First-principles data

When the (100) face of Hf$_2$Si [I4/mcm, #140] (13.0 Å thick) is calculated with PET-OMat-S (machine-learned potential), the surface energy is 2.4 J/m2.
When Mg$_2$Al$_3$B$_{10}$ [P6/mmm, #191] is calculated with DFT (LDA), the density of states within about 0.4 eV of the Fermi level is 0.104 states/eV per atom.
When a 2D sheet of TaW$_2$SnS$_8$ [Cm, #8] (1 ML) is calculated with DFT (LDA) (remark: doubtful: it includes the strain energy of another functional's geometry), the formation energy is -0.8 eV/atom.
We ran DFT-HSE06 on the (100) face of MnCo$_5$Zn$_2$ [I4/mmm, #139] (8.0 Å thick) and found that its density of states within about 0.2 eV of the Fermi level is 0.302 states/eV per atom, its spin polarisation near the Fermi level is -15.15 % and its largest spin moment on one atom is 4.062 μB.
We ran vdW-DF-cx on L12 TaCo$_3$ [Pm$\bar{3}$m, #221] and found that its density of states within about 0.4 eV of the Fermi level is 1.080 states/eV per atom.
When the (10$\bar{1}$0) face of Y$_3$CuAl$_3$Ge$_2$ [P$\bar{6}$2m, #189] (6.0 Å thick) is calculated with DFT-PBEsol, the density of states within about 0.2 eV of the Fermi level is 0.339 states/eV per atom.
We ran DFT-PBEsol on a neutral native Ca interstitial (Ca$_\text{i}$) in CaAu$_6$Ge$_2$ [P4/mmm, #123] (36-atom supercell, referenced to the pure elements) and found that its formation energy is -0.1 eV.
We ran DFT-HSE06 on the (11$\bar{2}$0) face of Ca$_2$MgO$_3$ [P$\bar{3}$m1, #164] (6.5 Å thick) and found that its ionization potential is 4.8 eV.
We ran DFT-HSE06 on Sr$_4$MgZnAs$_4$ [Cm, #8] and found that its volume is 28 Å³/atom.
We ran BEEF-vdW on a neutral Nb monovacancy (VNb) in Nb$_2$CrMn [P4/mmm, #123] (32-atom supercell, referenced to the pure elements) (remark: doubtful: it includes the strain energy of another functional's geometry) and found that its formation energy is 4.5 eV.
We ran MS1 on the (101) face of La$_2$Y$_4$Sn$_3$O$_2$ [I4/mmm, #139] (9.1 Å thick) (remark: doubtful: it includes the strain energy of another functional's geometry) and found that its surface energy is 1.0 J/m2.
We ran rVV10 on a 2D sheet of ZnAs$_2$F$_{12}$ [P$\bar{1}$, #2] (1 ML) and found that its ionization potential is 10.7 eV.
When a neutral Cd monovacancy (VCd) in CdSnAs$_2$ [P$\bar{4}$m2, #115] (simulation box of 32 atoms) is calculated with HSEsol, the net spin moment of the cell is 0.000 μB and the largest spin moment on one atom is 0.000 μB.
We ran DFT-r2SCAN on In substituting for Ti in L12 TiIr3 [Pm-3m] (1 in 8) and found that its substitution energy is 3.3 eV.
When S-site I (IS) (site 2 of 2) in Cd$_2$Zn$_2$S$_3$Se [Amm2, #38] (1 out of 12) is calculated with r2SCAN+D3(BJ)-ATM, the substitution energy is 2.0 eV.
We ran HSE03 on the (100) surface of Cs2SrPb2Se4 [C2/m] (8.3 Å film) and found that its electron affinity is 2.7 eV.
We ran PBE0 on Ag$_2$FeSnS$_4$ [Fmm2, #42] and found that its calculated widest gap near the Fermi level is 2.098 eV, its calculated gap between filled and empty levels is 2.098 eV and its largest spin moment on one atom is 3.427 μB.
We ran TPSS on the (100) face of NaAuI$_3$ [C2/m, #12] (11.0 Å thick) and found that its electron affinity is 5.1 eV.
When Sc$_4$InC$_2$S [P$\bar{6}$m2, #187] is calculated with DFT-PBEsol, the lowest optical phonon at the zone centre (negative if imaginary) is 64.07 cm⁻¹.
When S-site P (PS) (site 2 of 3) in TaSnS$_3$Se [P3m1, #156] (1 out of 12) is calculated with r2SCAN+D3(BJ)-ATM (remark: doubtful), the substitution energy is 2.0 eV.
When the (11$\bar{2}$0) face of PrAlO$_3$ [R$\bar{3}$c, #167] (5.3 Å thick) is calculated with DFT-PBEsol, the magnetic moment is 0.4 μB/atom.
We ran DFT-PBEsol on C-site B (BC) (site 3 of 3) in Hf$_3$Zr$_2$C$_3$N$_2$ [Cm, #8] (1 out of 9) and found that its density of states within about 0.4 eV of the Fermi level is 0.219 states/eV per atom.
When Mo3S2Se4 [Cm] is calculated with r2SCAN+D3(BJ) (remark: doubtful), the electron effective mass is 0.64 m_e.
When TaNb$_2$W$_2$Si$_{10}$ [Fmmm, #69] is calculated with vdW-DF-cx (remark: doubtful: it includes the strain energy of another functional's geometry), the formation energy is -0.5 eV/atom.
When the (010) face of NaNiO$_2$ [P2$_1$/c, #14] (9.0 Å thick) is calculated with DFT-HSE06, the ionization potential is 5.0 eV.
We ran DFT-r2SCAN on La$_2$Sb [P4/nmm, #129] and found that its volume is 33 Å³/atom. As measured, La2Sb (I4/mmm) has a volume of 32.32 Å³/atom (diffraction).
When a neutral S monovacancy (VS) (site 5 of 5) in Mg$_3$Cd$_3$S$_5$Te [Cm, #8] (simulation box of 36 atoms) is calculated with DFT-r2SCAN, the mean outward shift of the defect site's first shell of neighbours is -0.232 Å and the largest shift of a host atom is 0.613 Å.
We ran DFT-HSE06 on the (11-20) surface of MgCdHg3S5 [R3m] (8.3 Å film) and found that its ionization potential is 6.4 eV.
When the (10$\bar{1}$0) face of Mg$_4$Rh$_2$Ag$_3$ [P$\bar{3}$m1, #164] (3.8 Å thick) is calculated with DFT (LDA) (remark: doubtful: it includes the strain energy of another functional's geometry), the surface energy is 1.6 J/m2.
When Hf5Ge3 [P63/mcm] is calculated with r2SCAN+SOC, the density of states within about 0.4 eV of the Fermi level is 0.477 states/eV per atom.
When W3Si5C8 [Cm] is calculated with HSE12s, the density of states within about 0.4 eV of the Fermi level is 0.149 states/eV per atom.
When In-site Cd (CdIn) in Y$_2$ZrInC [P4/mmm, #123] (1 out of 6) is calculated with DFT-r2SCAN, the density of states within about 0.4 eV of the Fermi level is 0.413 states/eV per atom.